As measured, AgLi (Pm-3m) has a density of 5.99 g/cm³ (CsCl type) and a = 3.168 Å (CsCl type). At the PBEsol level, B2 AgLi shows a density of 6.390 g/cm³, a mean distance to the nearest neighbour of 2.686 Å, a lattice constant a of 3.101 Å and a mean distance from the Li site to its 8 nearest neighbours of 2.686 Å.
According to PBEsol, Zr3TiN4 (Pm-3m) has a density of 6.941 g/cm³, a mean distance to the nearest neighbour of 2.243 Å, a lattice constant a of 4.487 Å, a mean distance from Ti to its 6 nearest neighbours of 2.243 Å and a mean distance from Zr to its 6 nearest neighbours of 2.243 Å.
In experiments on TiN (Fm-3m), the density is 5.43 g/cm³ (theoretical (fully dense) value) and a = 4.24 Å (rock salt, 300 K). At the PBEsol level, rock salt TiN (Fm-3m, no. 225) shows a density of 5.522 g/cm³, a mean distance to the nearest neighbour of 2.103 Å, a lattice constant a of 4.206 Å and a mean distance from the N site to its 6 nearest neighbours of 2.103 Å.
At the PBEsol level, B₃P₂N (Imm2, no. 44) shows a density of 3.152 g/cm³, a mean distance to the nearest neighbour of 1.715 Å, a lattice constant a of 2.992 Å, a lattice constant b of 9.012 Å, a lattice constant c of 4.234 Å and a mean distance from P to its 4 nearest neighbours of 1.942 Å.
According to PBEsol, Nb2MoCN2 (P3m1) has a density of 8.466 g/cm³, a mean distance to the nearest neighbour of 2.187 Å, a lattice constant a of 2.923 Å, a lattice constant c of 8.532 Å and a mean distance from the Mo site to its 6 nearest neighbours of 2.170 Å.
According to PBEsol, TaZrC₂ (P4/mmm, no. 123) ((1+1) SL) has a density of 10.49 g/cm³, a mean distance to the nearest neighbour of 2.263 Å, a lattice constant a of 3.219 Å, a lattice constant c of 4.526 Å, a mean distance from Zr to its 6 nearest neighbours of 2.272 Å and a mean distance from Ta to its 6 nearest neighbours of 2.272 Å.
In the lab, unstrained Na (Im-3m) shows a density of 0.968 g/cm³ (near STP). At the PBEsol level, Na (Im-3m) (-0.5% biaxial strain in the (110) plane) shows a density of 1.056 g/cm³ and a strain normal to the (110) plane of 0.580 %.
At the PBEsol level, Pb₃CaTe₄ (Pm-3m, no. 221) shows a density of 7.360 g/cm³, a mean distance to the nearest neighbour of 3.209 Å, a lattice constant a of 6.419 Å, a mean distance from Ca to its 6 nearest neighbours of 3.209 Å and a mean distance from Pb to its 6 nearest neighbours of 3.209 Å.
According to PBEsol, PtLi₂Sb (F-43m, no. 216) has a density of 8.886 g/cm³, a mean distance to the nearest neighbour of 2.718 Å, a lattice constant a of 6.276 Å and a mean distance from the Sb site to its 8 nearest neighbours of 2.718 Å.
According to PBEsol, ordered Sc₀.₅Al₀.₅N (R3m, no. 160) has a density of 3.359 g/cm³, a mean distance to the nearest neighbour of 1.948 Å, a lattice constant a of 3.250 Å, a lattice constant c of 16.20 Å and a mean distance from the Al site to its 4 nearest neighbours of 1.950 Å.
According to PBEsol, PbCdF₄ (P4/mmm, no. 123) has a density of 7.335 g/cm³, a mean distance to the nearest neighbour of 2.399 Å, a mean distance from Pb to its 8 nearest neighbours of 2.509 Å and a mean distance from Cd to its 8 nearest neighbours of 2.377 Å.
According to r2SCAN, HfZrC2 (P-6m2) has a density of 8.094 g/cm³, a mean distance to the nearest neighbour of 2.229 Å, a lattice constant a of 3.861 Å, a lattice constant c of 4.669 Å and a mean distance from the Zr site to its 4 nearest neighbours of 2.255 Å.
Experiment gives Sn3Y (Pm-3m) a = 4.667 Å (experimental value quoted from Kawashima et al.). According to PBEsol, AuCu3-type Sn₃Y (Pm-3m, no. 221) has a density of 7.373 g/cm³, a mean distance to the nearest neighbour of 3.285 Å, a lattice constant a of 4.645 Å and a mean distance from the Y site to its 12 nearest neighbours of 3.285 Å.
According to PBEsol, TiTaRhAl (P4mm) has a density of 9.588 g/cm³, a mean distance to the nearest neighbour of 2.721 Å, a lattice constant a of 2.841 Å, a lattice constant c of 7.696 Å and a mean distance from the Rh site to its 12 nearest neighbours of 2.750 Å.
Measurements on Sc (P63/mmc) find a density of 2.99 g/cm³ (α, 293 K) and a = 3.309, c = 5.268 Å (hexagonal close packed, 298 K, average of several determinations). At the PBEsol level, hcp Sc (P63/mmc) shows a density of 3.159 g/cm³, a mean distance to the nearest neighbour of 3.168 Å, a lattice constant a of 3.277 Å, a lattice constant c of 5.082 Å and a mean distance from the Sc site to its 12 nearest neighbours of 3.223 Å.
When MgSc (Pm-3m) is measured, a = 3.597 Å (CsCl type, stoichiometric composition). At the PBEsol level, B2 MgSc (Pm-3m) shows a density of 2.541 g/cm³, a mean distance to the nearest neighbour of 3.086 Å, a lattice constant a of 3.564 Å and a mean distance from the Sc site to its 8 nearest neighbours of 3.086 Å.
According to PBEsol, MoAl₂ (P4/mmm, no. 123) has a density of 4.429 g/cm³, a mean distance to the nearest neighbour of 2.646 Å, a lattice constant a of 4.527 Å, a lattice constant c of 2.742 Å and a mean distance from the Mo site to its 10 nearest neighbours of 2.666 Å.
According to PBEsol, Al₅WTi₂ (P4/mmm, no. 123) has a density of 5.602 g/cm³, a mean distance to the nearest neighbour of 2.740 Å, a lattice constant a of 3.875 Å, a lattice constant c of 8.182 Å and a mean distance from the W site to its 12 nearest neighbours of 2.774 Å.
Measurements on unstrained BAs (zincblende, F-43m) find a density of 5.22 g/cm³ (300 K). At the PBEsol level, cubic BAs (F-43m, no. 216) (biaxially strained by +1.5% in the (001) plane) shows a density of 5.109 g/cm³, a mean distance to the nearest neighbour of 2.084 Å, a shortest distance from B to its first shell of neighbours of 2.084 Å, a longest distance from B to its first shell of neighbours of 2.084 Å and a strain normal to the (001) plane of -0.793 %.
In the lab, Al4Ba (I4/mmm) shows a density of 3.54 g/cm³ (X-ray density) and a = 4.566, c = 11.278 Å (body-centred tetragonal Al4Ba type). According to PBEsol, Al₄Ba (I4/mmm, no. 139) has a density of 3.554 g/cm³, a mean distance to the nearest neighbour of 2.834 Å, a lattice constant a of 4.519 Å, a lattice constant c of 11.22 Å and a mean distance from the Ba site to its 16 nearest neighbours of 3.531 Å.
At the PBEsol level, In₄PN₃ (P-43m, no. 215) shows a density of 6.245 g/cm³, a mean distance to the nearest neighbour of 2.233 Å, a lattice constant a of 5.211 Å, a mean distance from P to its 4 nearest neighbours of 2.430 Å and a mean distance from N to its 4 nearest neighbours of 2.205 Å.
In experiments on SnPd2Lu (Fm-3m), a = 6.644 Å (powder X-ray diffraction). At the PBEsol level, SnPd₂Lu (Fm-3m, no. 225) shows a density of 11.59 g/cm³, a mean distance to the nearest neighbour of 2.867 Å, a lattice constant a of 6.622 Å and a mean distance from the Lu site to its 8 nearest neighbours of 2.867 Å.
Measurements on Ni2LuB2C (I4/mmm) find a = 3.472 Å (298 K). According to PBEsol, Ni₂LuB₂C (I4/mmm, no. 139) has a density of 8.802 g/cm³, a mean distance to the nearest neighbour of 1.833 Å, a lattice constant a of 3.428 Å, a lattice constant c of 10.47 Å and a mean distance from the Lu site to its 4 nearest neighbours of 2.424 Å.
According to PBEsol, CuZnY₂ (Fm-3m, no. 225) has a density of 6.073 g/cm³, a mean distance to the nearest neighbour of 3.009 Å, a lattice constant a of 6.949 Å, a mean distance from Zn to its 8 nearest neighbours of 3.009 Å and a mean distance from Cu to its 8 nearest neighbours of 3.009 Å.